DFT results

With r²SCAN+rVV10, we obtain for titanium diantimonide [I4/mcm] a volume of 21 Å³/atom. In experiments on it, the volume is 21.42 Å³/atom (293 K, diffraction). With r²SCAN, we obtain for a (112) slab of Ba5Ge3O [P4/ncc] an adsorption energy of whole NH3 in r2SCAN of -0.70 eV. With r²SCAN, we obtain for Ag6Re2O8TeSe [P21] a density of 5.81 g/cm³, an energy above competing phases of 60 meV/atom and a cohesive energy of 4.22 eV/atom. Calculations on Al8CO4N4 [P3] with r²SCAN yield a density of 3.04 g/cm³, an energy above competing phases of 7 meV/atom and a cohesive energy of 6.03 eV/atom. Calculations on La2SnO2S3 [Pnma] with HSE06 yield a calculated least direct gap of 2.81 eV. Calculations on aluminium phosphate [P-421c] with HSE06 yield a calculated least direct gap of 7.30 eV. With r²SCAN, we obtain for TiTa4N5 [R-3m] a density of 13.36 g/cm³, an energy above competing phases of 55 meV/atom, a cohesive energy of 7.47 eV/atom and a states at Fermi level of 0.19 per eV per atom. With r²SCAN, we obtain for a (110) slab of AgSn2Te3 [P4/mmm] a work function of 4.7 eV.